{"compound": "InKS₂", "space_group": "Pna2₁, #33", "system": "+1% (100) biaxial strain", "experimental value": "unstrained InKS2 (C2/c): volume = 27.91 Å³/atom (diffraction)", "method": "PBEsol", "V/N [A^3/atom]": 28.2}
{"compound": "Hf2IrSi2", "space_group": "P4/mbm", "system": "+4.5% shear strain between [100] and [001]", "method": "r2SCAN", "calculated band-gap energy [eV]": 0.00}
{"compound": "barium stannate", "space_group": "R-3, #148", "experimental value": "BaSnO3 (cubic perovskite, Pm-3m): smallest direct gap = 3.5 eV (approximate)", "method": "LDA", "calculated min. direct gap [eV]": 3.211}
{"compound": "Si2Te3", "space_group": "P-31m", "method": "OFR2", "electronic DOS in a window of about ±0.2 eV centered on the Fermi energy [states/eV per atom]": 0.374}
{"compound": "HgCu₂SiSeTe₃", "space_group": "Cm, #8", "system": "+2% (100) biaxial strain", "method": "r2SCAN", "V/N [A^3/atom]": 27.3}
{"compound": "C₆FI₂N₃O₆", "space_group": "C2, #5", "method": "HSE06+D3(BJ)", "remark": "doubtful", "mh* (harmonic average over directions) [m_e]": 5.561}
{"compound": "C₁₄H₁₂N₂Se₄", "space_group": "P-1, #2", "system": "external pressure of 2 GPa", "method": "DD-r2SCANH", "calculated min. direct gap [eV]": 1.459}
{"compound": "RhCo₂Fe", "space_group": "I-4m2, #119", "method": "SevenNet-l3i5 (machine-learned potential)", "ΔHf [eV atom⁻¹]": 0.05}
{"compound": "Ni2CrTaO6", "space_group": "R3", "method": "PBEsol", "mh* (harmonic average over directions) [m_e]": 3.623, "maximum spin magnetic moment on a single atom [μB]": 2.331}
{"compound": "La2MnZnAs2Se2", "space_group": "P-4m2", "method": "HSE06", "remark": "not the ground state", "net magnetization [μB per atom]": 0.00}
{"compound": "MnVLaP₂", "space_group": "I-4m2, #119", "method": "rVV10", "remark": "doubtful", "B0 [GPa]": 92}
{"compound": "NbLi₂F₆", "space_group": "P312, #149", "experimental value": "NbLi2F6 (P-31m): volume = 10.95 Å³/atom (diffraction)", "method": "PBEsol", "V/N [A^3/atom]": 11.3}
{"compound": "C₁₄H₁₂N₂O₄", "space_group": "P-1, #2", "experimental value": "volume = 9.58 Å³/atom (150 K, diffraction)", "method": "r2SCAN+D4", "V/N [A^3/atom]": 9.3}
{"compound": "GaAlPd₅Ag", "space_group": "I4mm, #107", "method": "AM05", "electronic DOS in a window of about ±0.2 eV centered on the Fermi energy [states/eV per atom]": 0.374}
{"compound": "In5GaN3Sb3", "space_group": "Pmm2", "method": "SevenNet-l3i5 (machine-learned potential)", "B0 [GPa]": 55}
{"compound": "AgPd₄", "space_group": "R-3m, #166", "system": "under uniaxial strain of -2% in the [11-20] direction", "method": "r2SCAN", "V/N [A^3/atom]": 15.3}
{"compound": "MnFe₃", "space_group": "P2/m, #10", "method": "BEEF-vdW", "net magnetization [μB per atom]": 1.88}
{"compound": "Ir₂MnNd₂", "space_group": "C2/m, #12", "method": "PBEsol", "net magnetization [μB per atom]": 1.32}
{"compound": "Al₂GaInSb₄", "space_group": "R3m, #160", "method": "PBEsol", "ΔHf [eV atom⁻¹]": -0.09}
{"compound": "TiZr₂Hf₂O₁₀", "space_group": "R3m, #160", "method": "r2SCAN", "calculated band-gap energy [eV]": 2.41}
{"compound": "La3Ni2S6", "space_group": "I4/mmm", "system": "+1.2% biaxial strain in the (001) plane", "method": "PET-OMat-S (machine-learned potential)", "V/N [A^3/atom]": 22.1}
{"compound": "TlHgRbCl₆", "space_group": "P312, #149", "system": "in the CsHgTlCl₆ lattice", "method": "r2SCAN", "shear modulus (VRH average) [GPa]": 3.33, "VRH Young's modulus [GPa]": 9.03, "second-order elastic constant C11 [GPa]": 21.76, "second-order elastic constant C12 [GPa]": 14.28, "second-order elastic constant C13 [GPa]": 5.38}
{"compound": "Ta2MoCoIr2Si3", "space_group": "Amm2", "method": "MACE-MPA-0 (machine-learned potential)", "shear modulus (VRH average) [GPa]": 105.0, "VRH Young's modulus [GPa]": 276.6, "νH": 0.317, "longitudinal acoustic velocity (polycrystalline average) [km s⁻¹]": 5.496, "polycrystalline transverse sound velocity [km s⁻¹]": 2.846, "θD from elastic constants [K]": 393.3}
{"compound": "Ba2FeNbO6", "space_group": "P4/mmm", "system": "started as P4/mmm", "method": "LAK", "net magnetization [μB per atom]": 0.49}